orthorhombic PtSc₂Sn₂ [Immm] by r2SCAN → volume 21.9 Å³ per atom
monoclinic CoCs₃FeO₅ [Pc] by r²SCAN+rVV10 → volume 19.7 Å³ per atom
MgTa3O5 [P-1] by r2SCAN → bulk modulus 161 GPa
C15 TaV2 [Fd-3m] by r2SCAN → density 10.50 g/cm³, cohesive energy 5.89 eV/atom, states at Fermi level 1.716 per eV per atom
Ruddlesden-Popper Fe₂O₆Sr₃ by r2SCAN → magnetisation μ0M in r2SCAN 0.00 T
monoclinic Co₂FeSi₂ [C2/m] by r2SCAN → density 7.19 g/cm³, energy above competing phases 53 meV/atom, cohesive energy 5.06 eV/atom, states at Fermi level 0.17 per eV per atom
TbRuGe [Pnma] by PBE → volume 19.0 Å³ per atom
tetragonal AcNRh [P4₂/mmc] by r2SCAN → formation energy -0.92 eV per atom
hexagonal SnYb₂ [P6₃/mmc] by r2SCAN → density 9.19 g/cm³, energy above competing phases -55 meV/atom, cohesive energy 3.17 eV/atom, states at Fermi level 0.73 per eV per atom
FeCl2·2H2O [Immm] by HSE06+D3 → volume 11.8 Å³ per atom [experiment: FeH4Cl2O2 (C2/m): volume 12.57 Å³/atom (diffraction)]
cubic BeNi [Pm3̄m], compare: elements by PBEsol → volume in PBEsol 8.62 Å³ per atom, formation energy in PBEsol -0.488 eV per atom
monoclinic AgBaSe₂ [C2/m] by HSEsol → computed least direct gap 1.53 eV, density 6.03 g/cm³, energy above competing phases 69 meV/atom
tetragonal BeP₂Si [I4̄2d] by r²SCANh → computed least direct gap 1.93 eV, density 2.47 g/cm³
cubic BH₄K [Fm3̄m] by r2SCAN → formation energy -0.36 eV per atom [experiment: BH4K (crystalline, Fm-3m): formation enthalpy -228.8 kJ/mol (powder, 298.15 K)]
trigonal AgP₂SbSe₆ [P3̄1c] by r²SCAN+rVV10 → computed band gap 1.27 eV
IrO(OH) [Pmn21] by r²SCAN+U → volume 8.4 Å³ per atom
tetragonal CoMgSi [P4/nmm] by r2SCAN → volume 14.4 Å³ per atom
vaterite BLuO₃ [C2/c] by G0W0 with the Bethe-Salpeter equation (from r²SCAN) (remark: estimated for the indirect exciton, with the direct one at 7.48 eV) → computed optical gap by G0W0 and the Bethe-Salpeter equation 7.38 eV
rhombohedral Pt₂Te₃ [R3̄m] by r²SCAN+rVV10 → net magnetic moment 0.00 μB per atom
CrNbVO6 [Pc] by r²SCAN+U → formation energy -2.65 eV per atom
triclinic As₂Pd₆Se₁₁ [P1] by r2SCAN → formation energy -0.29 eV per atom
tetragonal Ag₂F₄MnO [P4/m] by r²SCAN+U → net magnetic moment 0.00 μB per atom
orthorhombic Al₂LaLuO₆ [Pmc2₁] by r2SCAN → formation energy -3.57 eV per atom
trigonal AlLi₃O₃ [P3̄1m] by r2SCAN → net magnetic moment 0.00 μB per atom